## VO (space group Pm-3m)
DFT (PBEsol) results
density: 5.720 g/cm3
mean distance to the closest neighbouring atom: 1.939 Å
unit-cell edge length a: 3.878 Å
avg. NN distance at the V site (4 neighbors): 1.939 Å
expt.: VO (Fm-3m): density = 5.76 g/cm³ (288 to 298 K)

## GaSb
DFT-LDA results
volume per atom: 28.1 A^3/atom

## LiAsF6 (space group R-3)
r2SCAN meta-GGA results
remark: doubtful: two programs disagree under PBEsol
volume per atom: 11.2 A^3/atom

## TiSiC2 (space group R3m), -1% uniaxial strain along [1-100]
DFT (PBEsol) results
isotropic shear modulus μ (Hill approximation): 61.19 GPa
Young's modulus (Voigt–Reuss–Hill average): 166.1 GPa
E(ε) − E(0): 1.123 meV atom⁻¹
axial stress under uniaxial loading (tensile positive): -2.961 GPa
Poisson's ratio (Voigt–Reuss–Hill average): 0.357

## antifluorite Rb2S (space group Fm-3m)
DFT (PBEsol) results
me*: 0.33 m_0

## CsRbO6Br2 (space group R3m)
DFT (PBEsol) results
me*: 0.82 m_0

## BN (space group F-43m), -1.2% uniaxial strain along [110]
DFT-LDA results
me*: 0.39 m_0

## face-centered cubic Ti, +0.8% biaxial strain in the (111) plane
r2SCAN meta-GGA results
basal-plane ρe-ph at 300 K: 41.48 micro-ohm cm
ρc (phonon-limited, 300 K): 41.61 micro-ohm cm
electron-phonon mass enhancement parameter λ: 1.163
electronic mean free path ℓ at 300 K: 1.662 nm
expt.: unstrained Ti (hcp (α), P63/mmc): resistivity = 46.9 μΩ cm (single crystal, in the basal plane, 300 K); unstrained Ti (hcp, P63/mmc): electron–phonon coupling constant = 0.38; unstrained Ti (hexagonal, P63/mmc): resistivity = 48 μΩ cm (single crystal, along c, 298 K)

## Be2C (space group Fm-3m)
DFT (PBEsol) results
lowest optical phonon frequency at Γ (imaginary shown as negative): 652.8 cm^-1
lattice thermal conductivity at 300 K, averaged over x, y and z: 111.4 W/(m·K)
mean κ_lat of the monoisotopic crystal at T = 300 K: 112.9 W/(m·K)
expt.: thermal conductivity = 21 W/(m K) (CaF2 type)

## MgZnO2 (space group R3m), -0.75% biaxial strain in the (0001) plane
DFT (PBEsol) results
isotropic shear modulus μ (Hill approximation): 40.95 GPa
Young's modulus (Voigt–Reuss–Hill average): 111.8 GPa
single-crystal elastic constant C11: 216.6 GPa
single-crystal elastic constant C12: 110.4 GPa
single-crystal elastic constant C13: 89.40 GPa

## antiperovskite MgCNi3
DFT (PBEsol) results
DOS within ~0.2 eV of EF: 0.863 states/eV per atom
direction-averaged ωp: 3.365 eV
ρ0λ averaged over transport directions: 11.12 10⁻¹⁶ Ω m²
expt.: plasma energy = 2.11 eV (polycrystal, 300 K, Drude-Lorentz fit to infrared conductivity)

## Mo2Al3 (space group I4/mmm)
DFT (PBEsol) results
B0: 151 GPa

## perovskite CsCaCl3
r2SCAN meta-GGA results
volume per atom: 31.7 A^3/atom

## hcp Tl, at 0.5 GPa
DFT (PBEsol) results
B0: 40 GPa
expt.: Tl (hcp, P63/mmc) at ambient pressure: bulk modulus = 35.9 GPa

## ordered Ga0.5Al0.5N (space group R3m)
PBE+D3(BJ) results
volume per atom: 11.2 A^3/atom

## rocksalt ScSe
r2SCAN meta-GGA results
volume per atom: 20.3 A^3/atom
expt.: volume = 20.09 Å³/atom (diffraction)

## W
DFT (PBEsol) results
Poisson's ratio (Voigt–Reuss–Hill average): 0.293
longitudinal wave speed cL in a polycrystal: 5.246 km s⁻¹
S-wave velocity of the polycrystalline material: 2.840 km s⁻¹
elastic Debye temperature θD: 376.6 K
expt.: Poisson's ratio = 0.28 (polycrystal, 295 K), longitudinal speed of sound = 5.22 km/s (polycrystal, 295 K), transverse speed of sound = 2.865 km/s (bcc, polycrystal, powder-sintered, density 18.780 g/cm3), Debye temperature = 383 K (compiled low-temperature limit)

## AuAgCd2 (space group Fm-3m)
vdW-DF-cx results
B0: 111 GPa

## InGaP2 (space group P4/mmm)
DFT (PBE) results
enthalpy of formation: 0.03 eV atom⁻¹

## PtRh (space group R-3m)
r2SCAN meta-GGA results
DOS within ~0.2 eV of EF: 1.637 states/eV per atom
mean Fermi speed: 4.394 10⁵ m/s

## WZ AlAs
DFT (PBEsol) results
remark: without LO-TO splitting
highest optical phonon frequency at Γ: 357 cm^-1
expt.: AlAs (zinc blende, F-43m): highest zone-centre phonon = 363 cm⁻¹ (Raman)

## Ta3Ru2Al (space group P4/mmm)
DFT (PBEsol) results
volume per atom: 16.0 A^3/atom

## ordered Hg0.5Mg0.5S (space group R3m)
DFT-LDA results
lowest optical phonon frequency at Γ (imaginary shown as negative): 42.44 cm^-1

## Cu2AlInTe4 (space group I-4)
DFT (PBEsol) results
longitudinal wave speed cL in a polycrystal: 3.842 km s⁻¹
S-wave velocity of the polycrystalline material: 1.999 km s⁻¹
elastic Debye temperature θD: 218.8 K